Simulation summary

1. FeSeS in Pmn2₁, under biaxial strain of +2.4% in the (100) plane: DFT (PBEsol) theoretical direct band gap 0.815 eV
2. rock-salt hafnium carbide in Fm-3m: DFT (PBEsol) electronic DOS g(E_F) 0.151 states/eV per atom, avg. Fermi velocity v_F 5.982 10⁵ m/s
3. La3Si2N3O4 in Immm, +0.75% biaxial strain in the (001) plane: vdW-DF-cx CBM effective mass 0.50 m_0
4. Si2GeO6 in C222, -2.4% biaxial strain in the (001) plane: DFT (PBEsol) (remark: doubtful) ΔE vs. the undeformed cell 6.406 meV/atom
5. Ga2AlAs3 in Imm2, -0.8% uniaxial strain along [010]: DFT (PBEsol) hole effective mass (harmonic mean over directions) 0.098 m_0
6. Nb₂Ru₃ in R-3m: PET-OMat-S (machine-learned potential) lowest optical phonon frequency at Γ (imaginary shown as negative) 17.39 1/cm
7. Cd₆Se₅Te in R3, +2% uniaxial deformation along [0001]: DFT (PBEsol) hole effective mass (harmonic mean over directions) 0.144 m_0, ΔE vs. the undeformed cell 2.034 meV/atom, uniaxial stress (tension positive) 1.203 GPa
8. Au3P in P-3m1: SevenNet-l3i5 (machine-learned potential) (remark: without LO-TO splitting) highest phonon wavenumber at q = 0 (without LO–TO splitting) 216 1/cm
9. Cu₂PbSnTe₄ in I-4, under biaxial strain of +2.4% in the (100) plane: DFT (PBEsol) electronic DOS in a window of about ±0.2 eV centered on the Fermi energy 0.470 states/eV per atom, ΔE vs. the undeformed cell 2.484 meV/atom, mean biaxial stress (tension positive) 0.550 GPa
10. ordered ZrS₀.₅Se₁.₅, free-standing 2D crystal: DFT (PBEsol) mean nearest-neighbour (NN) spacing 2.598 Å, height difference Δz between the highest and lowest atoms 3.366 Å, unit-cell edge length a 3.611 Å, unit cell dimension b 6.252 Å, mean Zr-site bond distance (CN = 6) 2.663 Å
11. Rb₂Sn₂O₅ in P4/mmm: DFT (PBEsol) electronic DOS in a window of about ±0.2 eV centered on the Fermi energy 0.093 states/eV per atom
12. ScInO₃ in P6₃/mmc: r2SCAN meta-GGA theoretical energy band gap 2.96 eV
13. CrPtS₄ in P2/m, +1.5% uniaxial deformation along [001], cell otherwise fixed: rev-vdW-DF2 magnetic moment 0.40 μB/atom
14. Bi₃SbTe₆, free-standing 2D crystal, +2% equibiaxial in-plane strain: DFT-LDA ionisation energy 5.37 eV
15. GdNb₆PbSn₄ in R-3m: PBE+U volume 21.5 Å³ per atom
16. LaYSc₂O₆ in P4/mmm: DFT (PBEsol) CBM effective mass 0.58 m_0
17. TiVP₂ in Imm2: DFT-LDA (remark: doubtful: the smearing may have much effect on the result) electronic DOS in a window of about ±0.2 eV centered on the Fermi energy 0.965 states/eV per atom, avg. Fermi velocity v_F 1.756 10⁵ m/s, highest spin moment of any atom 0.000 μ_B
18. AgTaO3 in R3c: MACE-MPA-0+D3(BJ) (machine-learned potential) enthalpy of formation -2.17 eV per atom
19. CdZn₂Se₃ in Cc: DFT-LDA (remark: doubtful: it includes the strain energy of another functional's geometry) energy difference ΔE with respect to the Imm2 ordered configuration -0.670 meV/atom
20. YCd₃ in Fm-3m, P = 2 GPa: DFT-LDA volume 20.4 Å³ per atom; vs measured: YCd3 (Fm-3m) at ambient pressure: volume 25.45 Å³/atom (diffraction)
21. BiSbS₃ in R3m: HSE06@PBE theoretical direct band gap 0.809 eV
22. α-bismuth triborate, -0.8% uniaxial deformation along [001]: DFT (PBEsol) (remark: doubtful) unit cell dimension b 5.201 Å; vs measured: BiB3O6 (C2): a = 7.12, b = 4.995, c = 6.508 Å (four-circle X-ray diffraction, on the paper's own axes)
23. silver iodide (AgI) in Fm-3m: SCAN volume 28.4 Å³ per atom; vs measured: AgI (P6mm): volume 34.45 Å³/atom (diffraction)
24. LiRh₂Si₂ in P4/mbm: r2SCAN meta-GGA enthalpy of formation -0.79 eV per atom